Calculated properties

| Crystal | Symmetry | Method | Volume [Å³ per atom] | measured |
|---|---|---|---|---|
| aluminum vanadate | P-1, triclinic | r2SCAN meta-GGA | 11.8 | - |
| Rb₃TaO₄ | I-42m, tetragonal | r2SCAN meta-GGA | 22.9 | - |
| LiCu₄Al | F-43m, cubic | DFT (PBEsol) | 12.9 | - |
| BaNb₂O₅ | I-4m2, tetragonal | r2SCAN meta-GGA | 12.9 | - |
| Pr2MgCu6 | C2/m | r2SCAN meta-GGA | 17.1 | - |
| CaZnGa₄ | P-6m2, hexagonal | DFT (PBE) | 20.4 | - |
| cesium sulfide | P-3m1, trigonal | r2SCAN+rVV10 | 44.0 | Cs2S (Pnma): volume = 39.93 Å³/atom (diffraction) |
| ordered Ga₀.₅Al₀.₅ | P4/nmm, tetragonal | DFT (PBEsol) | 16.8 | - |
| rhombohedral cesium lead fluoride | - | r2SCAN meta-GGA | 22.1 | volume = 21.84 Å³/atom (diffraction) |
| NaLi2F3 | P-62m | r2SCAN+rVV10 | 12.4 | - |
| Pb₂(I₂)(CO₃)₂ | P2₁/c, monoclinic | r2SCAN+rVV10 | 19.4 | - |
| BaHg₂ | P6/mmm, hexagonal | r2SCAN meta-GGA | 32.2 | - |
| LiAsO2 | P21 | r2SCAN meta-GGA | 14.0 | - |
| GaB₂P₃O₁₂ | C2, monoclinic | r2SCAN meta-GGA | 11.6 | - |
| AgBe₂InTe₄ | I-4, tetragonal | r2SCAN meta-GGA | 27.7 | - |
| SrCdTlH | P4/nmm, tetragonal | rev-vdW-DF2 | 22.9 | - |
| Ba₂CdBr₆ | P-62m, hexagonal | r2SCAN+rVV10 | 29.9 | - |
| Li3Be3SiAs2 | P-6m2 | r2SCAN meta-GGA | 14.2 | - |
| O1-lithium titanium disulfide | - | vdW-DF3-opt2 | 15.5 | volume = 16.03 Å³/atom (diffraction) |
| KNaAl₂Se₄ | P4/mcc, tetragonal | r2SCAN+rVV10 | 24.0 | - |
| Cu₂GaAlS₄ | I-4, tetragonal | r2SCAN meta-GGA | 18.5 | - |
| PbNbSe₂ | P6₃/mmc, hexagonal | r2SCAN meta-GGA | 24.7 | - |
| Li₂ZnW₂N₄ | P3m1, trigonal | r2SCAN meta-GGA | 9.6 | - |
| MgGeTeO6 | P312 | r2SCAN meta-GGA | 10.8 | - |
| barium iodate | R3, rhombohedral | r2SCAN meta-GGA | 19.8 | - |
| LiLuSe₂ | P3m1, trigonal | r2SCAN meta-GGA | 24.2 | - |
| Ho₂TaNbC₄ | Imma, orthorhombic | r2SCAN meta-GGA | 13.0 | - |
| K₂BeSi₄O₁₀ | P2₁/c, monoclinic | r2SCAN meta-GGA | 13.7 | - |
| IrTeSe | P3m1, trigonal | optB86b-vdW | 22.1 | - |
| Pt₂Be | Pnma, orthorhombic | r2SCAN meta-GGA | 12.8 | - |
| BiTaSe2 | P-6m2 | r2SCAN meta-GGA | 24.3 | - |
| CsSn₂F₅ | Imm2, orthorhombic | r2SCAN+rVV10 | 19.4 | - |